DFT results

formula & symmetry & observed & functional & remark & result \\
\hline
NaO₂ & P2₁/c & - & GGA-PBE & - & largest atomic moment 0.31 μB; magnetisation 0.28 T; size of the spin polarisation at Fermi level 100 % \\
ScTi₃B₅O & Cmcm & - & r²SCAN & - & largest atomic moment 0.06 μB; magnetisation 0.02 T; size of the spin polarisation at Fermi level 12 % \\
hexagonal MnCoGe & P63/mmc & ordered moment = 2.4 μB (hexagonal Ni2In-type, for Mn, NMR), saturation moment per atom = 0.9267 μB (hexagonal Ni2In-type, literature measurement) & GGA-PBE & - & largest atomic moment 2.85 μB; magnetisation 0.00 T; size of the spin polarisation at Fermi level 0.0 %; lead of parallel spins over the best other order -3 meV per magnetic atom \\
CsMn₄P₃ & P4/mmm & - & r²SCAN+rVV10 & - & largest atomic moment 3.73 μB; magnetisation 0.00 T; lead of parallel spins over the best other order -284.4 meV per magnetic atom \\
VF₂ & P-3m1 & - & r²SCAN+rVV10 & - & largest atomic moment 2.25 μB; magnetisation 0.00 T; lead of parallel spins over the best other order -16 meV per magnetic atom \\
NaGeOsO₅ & C2/c & - & r²SCAN & - & largest atomic moment 1.12 μB; magnetisation 0.00 T; lead of parallel spins over the best other order -210 meV per magnetic atom \\
dolerophanite (Cu₂O(SO₄)) & - & ordered moment = 0.86 μB (monoclinic dolerophanite, for Cu, 1.5 K, neutron powder diffraction); CuS0.5O2.5 (alloy, C2/m): saturation moment per atom = 0.0575 μB (along b, 1.5 K, neutron diffraction) & GGA-PBE & - & largest atomic moment 0.50 μB; magnetisation 0.00 T \\
CuAs2O4 & P42/mbc & saturation moment per atom = 0.15 μB (tetragonal trippkeite (schafarzikite type), 1.85 K, SQUID magnetization) & r²SCAN & - & largest atomic moment 0.69 μB; magnetisation 0.11 T; lead of parallel spins over the best other order 1 meV per magnetic atom \\
Mg2ScCr3Se8 & R-3m & - & r²SCAN & - & largest atomic moment 2.95 μB; magnetisation 0.00 T; lead of parallel spins over the best other order -2 meV per magnetic atom \\
SrCr2O4 & P2/c & - & r²SCAN+U & - & largest atomic moment 2.43 μB; magnetisation 0.00 T; lead of parallel spins over the best other order -32 meV per magnetic atom \\
Mn₄B & I4/mcm & - & r²SCAN & the magnetic order is undecided & largest atomic moment 3.71 μB; magnetisation 0.10 T; size of the spin polarisation at Fermi level 90 % \\
NbTe2 & P63/mmc & - & r²SCAN+rVV10 & - & largest atomic moment 0.53 μB; magnetisation 0.05 T; size of the spin polarisation at Fermi level 30 %; lead of parallel spins over the best other order -4 meV per magnetic atom \\